1. Nb$_8$Ga (space group #69): r²SCAN lowest Γ-point phonon frequency excluding acoustic modes (imaginary reported as negative) 82.25 cm-1
2. Pb$_2$ZnI$_6$ (space group #162): rVV10 mean atomic volume 40 Å3/atom
3. LiMgPtBi (space group #216): RPA@r2SCAN (remark: doubtful: it includes the strain energy of another functional's geometry) E$_{form}$ -0.5 eV/atom
4. HfRu2Ga (space group P4/mmm): GGA-PBEsol ρ(300 K) 12 μΩ cm
5. Sc$_2$Pd$_3$Sn$_2$ (space group #160): GGA-PBEsol (remark: without LO-TO splitting) highest phonon wavenumber at q = 0 (without LO–TO splitting) 230 cm-1
6. GaAl3N4 (space group P-4m2), -1.2% biaxial strain in the (001) plane: OFR2 calculated direct band gap 3.449 eV [experiment: GaAl3N4 (alloy, P63mc): band gap 5.2 eV (film, doped, 295 K, photoluminescence)]
7. Zr$_2$GeC (space group #160), on the lattice of Ti2GeC: r²SCAN lowest Γ-point phonon frequency excluding acoustic modes (imaginary reported as negative) 159.4 cm-1
8. Y$_2$PTe (space group #166): PET-MAD-S 1.6 (machine-learned potential) elastic stiffness coefficient c$_{44}$ 46.36 GPa, ν (Hill average) 0.241, polycrystalline longitudinal elastic wave velocity v$_l$ 4.573 km/s, polycrystalline transverse sound velocity 2.671 km/s, θ$_D$^el 296.4 K
9. H$_5$NI$_2$ (space group #44): PBEsol+D3(BJ) E$_{form}$ -0.7 eV/atom
10. Au2Sn (space group I4/mmm): AM05 E$_{form}$ -0.1 eV/atom
11. lanthanum fluoroselenide (space group #166): HSE06 calculated band gap 3.1 eV [experiment: LaSeF (P4/nmm): band gap 2.2 eV]
12. CaScZn$_4$ (space group #47), +2% biaxial strain in the (001) plane, other dimensions held: r²SCAN (remark: without LO-TO splitting) highest phonon wavenumber at q = 0 (without LO–TO splitting) 215 cm-1
13. 4H-SiC (space group P63mc), at 5 GPa: Tersoff (force field) mean atomic volume 10 Å3/atom [experiment: SiC (24-layer polytype, R3m) at ambient pressure: volume 10.37 Å³/atom (diffraction)]
14. Cu$_2$ZnPbSe$_4$ (space group #121): PET-MAD-S 1.6 (machine-learned potential) E$_{form}$ -0.4 eV/atom
15. Mn$_2$SnS$_4$ (space group #65), +0.75% shear strain between [010] and [100]: HSE06 average distance from each atom to its closest neighbor 2.564 Å, minimum first-shell distance around Sn 2.537 Å, longest center-to-vertex distance in the Sn coordination polyhedron 2.556 Å
16. TaAl3 (space group Pm-3m): HSE06 E$_{form}$ -0.2 eV/atom [experiment: TaAl3 (I4/mmm): formation enthalpy -95.3 kJ/mol, or -0.247 eV/atom (298 K, Knudsen effusion mass spectrometry)]